First-principles data

crystal, space group, case, lab value, method, V/N [Å³ per atom]
K3Li3Bi2, P-6m2, -, -, r²SCAN, 34.3
rocksalt MgO, -, uniaxially strained by +0.75% along [110], "unstrained MgO (Fm-3m): volume = 9.35 Å³/atom (300 K, diffraction)", rigid-ion Morse (force field), 9.6